Calculated properties

[hybrid DFT (HSE06)] ScCuSnS3 [P21/m, No. 11], Zn atom occupying a Cu lattice site, 1 of 6 replaced: computed largest eigenvalue gap in the neighborhood of the Fermi level = 1.477 eV, computed energy gap between occupied and unoccupied states = 0.000 eV
[DFT (LDA)] RbKSe5 [Cm], neutral Se vacancy (5-fold site), 28-atom cell: computed largest eigenvalue gap in the neighborhood of the Fermi level = 0.860 eV, computed energy gap between occupied and unoccupied states = 0.860 eV
[HSE06+D3(BJ)] HfSn2Se6 [R-3, No. 148]: computed largest eigenvalue gap in the neighborhood of the Fermi level = 0.852 eV, computed energy gap between occupied and unoccupied states = 0.852 eV
[HSE03] MgPSe3, Si atom occupying a P lattice site in a sheet, 12.5% Si doping: computed largest eigenvalue gap in the neighborhood of the Fermi level = 2.678 eV, largest on-site spin moment = 0.111 Bohr magnetons
[r2SCAN+D3(BJ)-ATM] Ba2AuP [R3m, No. 160]: computed largest eigenvalue gap in the neighborhood of the Fermi level = 0.957 eV, computed energy gap between occupied and unoccupied states = 0.957 eV
[GW (G0W0@r2SCAN)] Cs3MnO3 [P1, No. 1]: computed largest eigenvalue gap in the neighborhood of the Fermi level = 3.068 eV, computed energy gap between occupied and unoccupied states = 3.068 eV
[hybrid DFT (HSE06)] B3Si [Imma, No. 74], Cr atom occupying a B lattice site (site 2 of 4), 1 of 24 replaced: computed largest eigenvalue gap in the neighborhood of the Fermi level = 0.983 eV, computed energy gap between occupied and unoccupied states = 0.983 eV, net spin magnetic moment per cell = 3 Bohr magnetons, largest on-site spin moment = 2.656 Bohr magnetons; vs experiment: undoped B3Si (Imma): band gap 2.0 eV (diffuse reflectance)
[hybrid DFT (HSE06)] Pb2Sn2S3Se [R-3m, No. 166], Bi atom occupying a Pb lattice site, 1 of 8 replaced: computed largest eigenvalue gap in the neighborhood of the Fermi level = 0.512 eV, computed energy gap between occupied and unoccupied states = 0.000 eV
[hybrid DFT (HSE06)] Sc3InAl3N7 [Cm], Zr substituting for Sc (site 3 of 3), 1 in 9: computed largest eigenvalue gap in the neighborhood of the Fermi level = 2.406 eV, computed energy gap between occupied and unoccupied states = 0.000 eV
[hybrid DFT (HSE06)] In2GaAl4P7 [Cm], Si substituting for Al (site 4 of 4), 1 in 8: computed largest eigenvalue gap in the neighborhood of the Fermi level = 1.986 eV, computed energy gap between occupied and unoccupied states = 0.000 eV
[hybrid DFT (HSE06)] Mg3V2O8 [Cmce]: computed largest eigenvalue gap in the neighborhood of the Fermi level = 5.055 eV, computed energy gap between occupied and unoccupied states = 5.055 eV; vs experiment: optical gap 3.85 eV (fundamental absorption boundary, optical absorption)
[DFT (r2SCAN)] Mg2Cd2SeTe3 [C2, No. 5], I atom occupying a Te lattice site (site 2 of 3), 1 of 12 replaced: computed largest eigenvalue gap in the neighborhood of the Fermi level = 1.759 eV, computed energy gap between occupied and unoccupied states = 0.000 eV
[hybrid DFT (HSE06)] HfSn3O8 [P2, No. 3], neutral H at an interstitial site, calculated in a cell of 24 atoms: computed largest eigenvalue gap in the neighborhood of the Fermi level = 3.774 eV, computed energy gap between occupied and unoccupied states = 0.000 eV
[DFT (r2SCAN)] chalcopyrite CuGaS2, C atom occupying a S lattice site, 1 of 16 replaced: computed largest eigenvalue gap in the neighborhood of the Fermi level = 1.285 eV, computed energy gap between occupied and unoccupied states = 0.000 eV; vs experiment: undoped CuGaS2 (chalcopyrite, I-42d): band gap 2.4 eV
[PBE0] Ge7Si7C2 [P1, No. 1], Sn atom occupying a Si lattice site (site 2 of 7), 1 of 14 replaced: computed largest eigenvalue gap in the neighborhood of the Fermi level = 0.354 eV, computed energy gap between occupied and unoccupied states = 0.354 eV
[DFT (PBEsol)] NaHSe [Ama2, No. 40]: computed largest eigenvalue gap in the neighborhood of the Fermi level = 2.486 eV, computed energy gap between occupied and unoccupied states = 2.486 eV